{"formula": "Al3InCd2O8", "sg": "Cm, No. 8", "case": "+1.5% biaxial strain in the (001) plane", "xc": "PBEsol", "mean electron effective mass [m_e]": 0.25}
{"formula": "HfO2", "sg": "P42/nmc", "case": "+4.5% biaxial strain in the (001) plane, other dimensions held", "xc": "AM05", "mean electron effective mass [m_e]": 0.71}
{"formula": "ScCdRbN2", "sg": "P-4m2, No. 115", "xc": "LDA", "mean electron effective mass [m_e]": 0.26}
{"formula": "Hf5SiN8", "sg": "R-3m, No. 166", "case": "at 5 GPa", "xc": "PBEsol", "mean electron effective mass [m_e]": 0.32}
{"formula": "Pb2ZrSnO6", "sg": "Cm", "case": "+1.2% biaxial strain in the (001) plane", "xc": "PBEsol", "mean electron effective mass [m_e]": 0.35}
{"formula": "ordered CdS0.8Se0.2", "sg": "R3m, No. 160", "case": "+1.6% biaxial strain in the (10-10) plane", "xc": "PBEsol", "remark": "doubtful: the differences between the cells may be largely numerical noise or rounding", "mean electron effective mass [m_e]": 0.09}
{"formula": "GeSi2N4", "sg": "P21/m, No. 11", "case": "at 10 GPa", "xc": "GFN1-xTB (tight binding)", "mean electron effective mass [m_e]": 1.08}
{"formula": "MoSSe", "sg": "P-6m2, No. 187", "case": "-0.5% uniaxial strain along [11-20]", "xc": "LDA", "remark": "doubtful", "mean electron effective mass [m_e]": 0.52}
{"formula": "ordered Cd0.75Zn0.25I2", "case": "nanosheet", "xc": "r2SCAN", "remark": "doubtful", "mean electron effective mass [m_e]": 0.43}
{"formula": "Mo4SSe7", "sg": "P3m1", "case": "-2% biaxial strain in the (0001) plane", "xc": "r2SCAN+D3(BJ)", "mean electron effective mass [m_e]": 0.57}
{"formula": "Ni3Pd3Rb4S8", "sg": "C2, No. 5", "case": "+1% biaxial strain in the (001) plane", "xc": "PBEsol", "remark": "doubtful", "mean electron effective mass [m_e]": 1.08}
{"formula": "ordered Ge0.2Si0.8C", "sg": "R3m, No. 160", "xc": "PBEsol", "mean electron effective mass [m_e]": 0.32}
{"formula": "ZrMgO3", "sg": "P4mm, No. 99", "xc": "r2SCAN", "mean electron effective mass [m_e]": 0.46}
{"formula": "Sc3YIn4N8", "sg": "P3m1, No. 156", "xc": "PBEsol", "mean electron effective mass [m_e]": 0.19}
{"formula": "ZnCdGeO4", "sg": "Imma, No. 74", "xc": "PBEsol", "mean electron effective mass [m_e]": 0.20}
{"formula": "InAlCdTe4", "sg": "I-4, No. 82", "xc": "PBEsol", "remark": "doubtful", "mean electron effective mass [m_e]": 0.13}
{"formula": "HgBe3O4", "sg": "I-42m, No. 121", "xc": "PBE", "mean electron effective mass [m_e]": 0.30}
{"formula": "Al2Ag2SeS3", "sg": "C2, No. 5", "case": "+3% biaxial strain in the (001) plane", "xc": "PBE+D3(BJ)", "mean electron effective mass [m_e]": 0.19}
{"formula": "Y2InSc2N5", "sg": "Immm, No. 71", "xc": "PBEsol", "mean electron effective mass [m_e]": 0.29}
{"formula": "Sc2Cd3O6", "sg": "R3m, No. 160", "xc": "PBEsol", "mean electron effective mass [m_e]": 0.26}
{"formula": "YGaIn2N4", "sg": "Pm, No. 6", "case": "-1% uniaxial strain along [001]", "xc": "r2SCAN", "mean electron effective mass [m_e]": 0.14}
{"formula": "ordered Sn0.5Si0.5O2", "sg": "C2221, No. 20", "xc": "RPBE", "mean electron effective mass [m_e]": 0.62}
{"formula": "Sn3Zr3N8", "sg": "R3, No. 146", "xc": "revTPSS", "mean electron effective mass [m_e]": 0.27}
{"formula": "TcRbO4", "sg": "I41/a, No. 88", "case": "at 3 GPa", "xc": "PBE", "mean electron effective mass [m_e]": 2.37}
{"formula": "ordered Hf0.75Zr0.25O2", "sg": "I-42m, No. 121", "xc": "rVV10+U", "mean electron effective mass [m_e]": 0.92}
{"formula": "TiSiO4", "sg": "I-4, No. 82", "xc": "r2SCAN", "remark": "doubtful", "mean electron effective mass [m_e]": 4.15}
{"formula": "monoclinic GaInO3", "case": "+1.6% biaxial strain in the (001) plane", "xc": "LDA", "mean electron effective mass [m_e]": 0.19}
{"formula": "ordered AlP0.25As0.75", "sg": "Pmm2, No. 25", "case": "-1.6% biaxial strain in the (001) plane", "xc": "PBE", "mean electron effective mass [m_e]": 0.37}
{"formula": "rock-salt RbBr", "xc": "PBE+D3(BJ)", "mean electron effective mass [m_e]": 0.37}
{"formula": "ZrHfSrBaO6", "sg": "Pmmm, No. 47", "case": "+1.5% shear strain between [001] and [010]", "xc": "PBEsol", "remark": "doubtful: the cells may differ in a second way, such as a distortion that only some of them made, so their differences needn't come from the stated change", "mean electron effective mass [m_e]": 0.48}
{"formula": "moschelite (HgI)", "case": "-0.75% uniaxial strain along [100]", "xc": "rev-vdW-DF2", "mean electron effective mass [m_e]": 0.18}
{"formula": "Si", "sg": "C2/m, No. 12", "case": "+2.4% uniaxial strain along [100]", "experimental value": "unstrained Si (Fd-3m): electron mass 0.26 mₑ (a conductivity mass)", "xc": "optB88-vdW", "remark": "doubtful", "mean electron effective mass [m_e]": 0.30}